{"formula": "PdGeS3", "sg": "C2/m, #12", "xc": "r2SCAN+rVV10", "lattice constant a [Å]": 14.18, "length of lattice vector b [Å]": 3.462, "unit-cell parameter c [Å]": 9.102, "D_calc [g/cm³]": 4.271, "average distance from each atom to its closest neighbor [Å]": 2.253, "interaxial angle β in the conventional cell [degrees]": 106.8, "observed": "a = 14.217, b = 3.453, c = 9.079 Å (cell quoted from ICSD entry 408505, on the paper's own axes); PdGeS3 (monoclinic): density 4.298 g/cm³ (X-ray density)"}
{"formula": "MnPtNi2N", "sg": "P4/mmm", "xc": "DFT (PBEsol)", "lattice constant a [Å]": 3.778, "unit-cell parameter c [Å]": 3.798, "D_calc [g/cm³]": 11.68, "average distance from each atom to its closest neighbor [Å]": 2.047}
{"formula": "HfZrCoNi", "sg": "Amm2, #38", "case": "-2% biaxial strain parallel to (001)", "xc": "DFT (r2SCAN)", "lattice constant a [Å]": 3.978, "length of lattice vector b [Å]": 3.151, "unit-cell parameter c [Å]": 10.04, "D_calc [g/cm³]": 10.22, "average distance from each atom to its closest neighbor [Å]": 2.595, "d_min(Zr–first shell) [Å]": 2.592}
{"formula": "CoPt3", "sg": "C2/m, #12", "case": "+2.4% biaxial strain parallel to (001)", "xc": "DFT (r2SCAN)", "lattice constant a [Å]": 9.307, "length of lattice vector b [Å]": 2.809, "unit-cell parameter c [Å]": 4.641, "D_calc [g/cm³]": 18.04, "average distance from each atom to its closest neighbor [Å]": 2.705, "d_min(Pt–first shell) [Å]": 2.700}
{"formula": "ZnAl2SnO6", "sg": "P-3m1", "xc": "r2SCAN+D3(BJ)", "lattice constant a [Å]": 3.089, "unit-cell parameter c [Å]": 13.41, "D_calc [g/cm³]": 5.005, "average distance from each atom to its closest neighbor [Å]": 1.880, "d_min(Zn–first shell) [Å]": 2.105, "largest Zn–ligand distance in the first coordination shell [Å]": 2.105}
{"formula": "8H-SiC", "sg": "P63mc", "case": "at 2 GPa", "xc": "DFT (r2SCAN)", "lattice constant a [Å]": 3.070, "unit-cell parameter c [Å]": 20.08, "D_calc [g/cm³]": 3.250, "average distance from each atom to its closest neighbor [Å]": 1.880, "d_min(Si–first shell) [Å]": 1.879, "largest Si–ligand distance in the first coordination shell [Å]": 1.888, "observed": "SiC (4H, P63mc) at ambient pressure: density 3.16 g/cm³; SiC (8H, P63mc) at ambient pressure: a = 3.078, c = 20.108 Å"}
{"formula": "BaSrSe2O6", "sg": "R-3, #148", "case": "+1% uniaxial strain parallel to [1-100]", "xc": "DFT (r2SCAN)", "lattice constant a [Å]": 5.903, "unit-cell parameter c [Å]": 17.99, "D_calc [g/cm³]": 4.420, "average distance from each atom to its closest neighbor [Å]": 1.895, "d_min(Ba–first shell) [Å]": 2.798, "largest Ba–ligand distance in the first coordination shell [Å]": 2.808}
{"formula": "BaAg2Si2", "sg": "I4/mmm, #139", "case": "+1% biaxial strain parallel to (110)", "xc": "DFT (r2SCAN)", "lattice constant a [Å]": 4.578, "unit-cell parameter c [Å]": 10.52, "D_calc [g/cm³]": 6.163, "average distance from each atom to its closest neighbor [Å]": 2.717, "d_min(Si–first shell) [Å]": 2.376, "largest Si–ligand distance in the first coordination shell [Å]": 2.706}
{"formula": "BaMgIn3", "sg": "I-4m2", "xc": "DFT (r2SCAN)", "lattice constant a [Å]": 4.838, "unit-cell parameter c [Å]": 12.61, "D_calc [g/cm³]": 5.695, "average distance from each atom to its closest neighbor [Å]": 3.078}
{"formula": "Ca4Cu4SbAs3", "sg": "I4mm, #107", "case": "at 20 GPa", "xc": "DFT (r2SCAN)", "lattice constant a [Å]": 5.601, "unit-cell parameter c [Å]": 12.78, "D_calc [g/cm³]": 6.306, "average distance from each atom to its closest neighbor [Å]": 2.575, "d_min(Ca–first shell) [Å]": 2.773, "largest Ca–ligand distance in the first coordination shell [Å]": 3.332}
{"formula": "Sc2RuMg", "sg": "P4/mmm, #123", "case": "at 1.5 GPa", "xc": "DFT (r2SCAN)", "lattice constant a [Å]": 3.242, "unit-cell parameter c [Å]": 7.524, "D_calc [g/cm³]": 4.522, "average distance from each atom to its closest neighbor [Å]": 2.861, "mean distance between the magnesium site and the 14 closest atoms [Å]": 3.301}
{"formula": "Ir2CoNi", "sg": "C2/m", "case": "+1.5% uniaxial strain along [100]", "xc": "DFT (r2SCAN)", "lattice constant a [Å]": 8.651, "length of lattice vector b [Å]": 2.643, "unit-cell parameter c [Å]": 4.598, "D_calc [g/cm³]": 16.14, "average distance from each atom to its closest neighbor [Å]": 2.605, "d_min(Ir–first shell) [Å]": 2.601}
{"formula": "TiPt2Se5Te", "sg": "Cm, #8", "case": "at 1.5 GPa", "xc": "r2SCAN+D3(BJ)", "lattice constant a [Å]": 6.225, "length of lattice vector b [Å]": 10.91, "unit-cell parameter c [Å]": 6.225, "D_calc [g/cm³]": 7.947, "average distance from each atom to its closest neighbor [Å]": 2.502, "d_min(Te–first shell) [Å]": 2.624}
{"formula": "Rb2TeO2F4", "sg": "C2/m, #12", "xc": "DFT (r2SCAN)", "lattice constant a [Å]": 10.48, "length of lattice vector b [Å]": 5.958, "unit-cell parameter c [Å]": 4.873, "D_calc [g/cm³]": 4.439, "average distance from each atom to its closest neighbor [Å]": 2.129, "interaxial angle β in the conventional cell [degrees]": 92.32}
{"formula": "In4Ga2P3As3", "sg": "P3m1", "case": "at 4 GPa", "xc": "hybrid DFT (HSE06)", "lattice constant a [Å]": 4.068, "unit-cell parameter c [Å]": 20.04, "D_calc [g/cm³]": 5.298, "average distance from each atom to its closest neighbor [Å]": 2.449, "d_min(In–first shell) [Å]": 2.500, "largest In–ligand distance in the first coordination shell [Å]": 2.591}
{"formula": "CaSn2S3", "sg": "I4/mmm, #139", "xc": "DFT (PBEsol)", "lattice constant a [Å]": 4.040, "unit-cell parameter c [Å]": 17.22, "D_calc [g/cm³]": 4.416, "average distance from each atom to its closest neighbor [Å]": 2.826, "average distance from S to its 6 nearest neighbors [Å]": 2.861}
{"formula": "CdMnTe2", "sg": "Pmm2", "xc": "hybrid DFT (HSE06)", "remark": "not the ground state", "lattice constant a [Å]": 4.593, "length of lattice vector b [Å]": 4.593, "unit-cell parameter c [Å]": 19.38, "D_calc [g/cm³]": 5.149, "average distance from each atom to its closest neighbor [Å]": 2.795}
{"formula": "ScGa2AlN4", "sg": "Pmm2, #25", "case": "+3% uniaxial strain parallel to [100]", "xc": "DFT (r2SCAN)", "lattice constant a [Å]": 3.321, "length of lattice vector b [Å]": 6.574, "unit-cell parameter c [Å]": 4.412, "D_calc [g/cm³]": 4.610, "average distance from each atom to its closest neighbor [Å]": 1.946, "d_min(Al–first shell) [Å]": 1.876}
{"formula": "Zn2Cd3SSe4", "sg": "Imm2, #44", "xc": "DFT (PBEsol)", "lattice constant a [Å]": 4.122, "length of lattice vector b [Å]": 20.74, "unit-cell parameter c [Å]": 5.849, "D_calc [g/cm³]": 5.420, "average distance from each atom to its closest neighbor [Å]": 2.471}
{"formula": "RbPS3", "sg": "Immm, #71", "xc": "DFT (PBEsol)", "lattice constant a [Å]": 6.916, "length of lattice vector b [Å]": 8.477, "unit-cell parameter c [Å]": 9.229, "D_calc [g/cm³]": 2.610, "average distance from each atom to its closest neighbor [Å]": 2.316, "observed": "a = 6.953 Å (single crystal, 223 K, single-crystal X-ray diffraction, on the paper's own axes)"}
{"formula": "LaPdSi", "sg": "P-6m2", "xc": "DFT (r2SCAN)", "lattice constant a [Å]": 4.240, "unit-cell parameter c [Å]": 4.345, "D_calc [g/cm³]": 6.712, "average distance from each atom to its closest neighbor [Å]": 2.723, "d_min(La–first shell) [Å]": 3.273, "largest La–ligand distance in the first coordination shell [Å]": 3.273}
{"formula": "ZnS", "sg": "P3m1, #156", "xc": "DFT (r2SCAN)", "lattice constant a [Å]": 3.808, "unit-cell parameter c [Å]": 24.94, "D_calc [g/cm³]": 4.133, "average distance from each atom to its closest neighbor [Å]": 2.333, "observed": "ZnS (phase not stated): density 4 g/cm³ (pigment)"}
{"formula": "Hf2TiS6", "sg": "C2/m, #12", "xc": "r2SCAN+D3(BJ)", "lattice constant a [Å]": 13.18, "length of lattice vector b [Å]": 3.562, "unit-cell parameter c [Å]": 8.483, "D_calc [g/cm³]": 5.169, "average distance from each atom to its closest neighbor [Å]": 2.476, "interaxial angle β in the conventional cell [degrees]": 105.6}
{"formula": "Sr2Ta2O7", "sg": "Cmcm", "case": "at 10 GPa", "xc": "DFT (r2SCAN)", "lattice constant a [Å]": 3.917, "length of lattice vector b [Å]": 26.20, "unit-cell parameter c [Å]": 5.591, "D_calc [g/cm³]": 7.514, "average distance from each atom to its closest neighbor [Å]": 2.010, "d_min(O–first shell) [Å]": 1.833, "observed": "Sr2Ta2O7 (Cmcm): a = 3.938, b = 27.199, c = 5.693 Å (on the paper's own axes)"}